Computed values

At the optB88-vdW level, Zr2I5Br [Amm2] shows a volume of 37.1 Å³/atom.

According to r2SCAN+D3(BJ)-ATM, KAsF6 [R-3m] has a volume of 13.8 Å³/atom. Measurements on it find a volume of 14.11 Å³/atom (diffraction).

According to SevenNet-l3i5 (machine-learned potential), SrRuNiO6 [P312] has a volume of 13.0 Å³/atom.

At the PBEsol level, TbRu2P2 [I4/mmm] shows a volume of 15.2 Å³/atom.

According to HISS+SOC, ScAu4 [I4/m] has a volume of 17.5 Å³/atom.

According to PBEsol, Al2AsSb [Pmc2_1] has a volume of 26.0 Å³/atom.

At the PBEsol level, RuPd5GeSi2 [Amm2] shows a volume of 14.2 Å³/atom.

According to r²SCAN, Mg3Al [Fmmm] has a volume of 20.6 Å³/atom.

According to BEEF-vdW, rock-salt SnTe [Fm-3m] has a volume of 34.1 Å³/atom. In the lab, SnTe (Fm-3m) shows a volume of 31.55 Å³/atom (diffraction).

At the PBEsol level, Ti7Fe5Co [Cm] shows a volume of 13.2 Å³/atom.

According to PET-OMAD-S (machine-learned potential), Ni8ZnSi2 [Immm] has a volume of 10.9 Å³/atom.

At the r2SCAN+D3(BJ) level, BiSb3S2Te4 [Pm] shows a volume of 30.6 Å³/atom.

According to MACE-MPA-0 (machine-learned potential), Ir3Rh [P63/mmc] has a volume of 14.3 Å³/atom.

According to HSE06, RuBC [Amm2] has a volume of 8.9 Å³/atom.

At the PET-OMat-S (machine-learned potential) level, W2Pd [P4/nmm] shows a volume of 15.8 Å³/atom.

At the EAM (force field) level, TaW6 [R-3] shows a volume of 16.1 Å³/atom.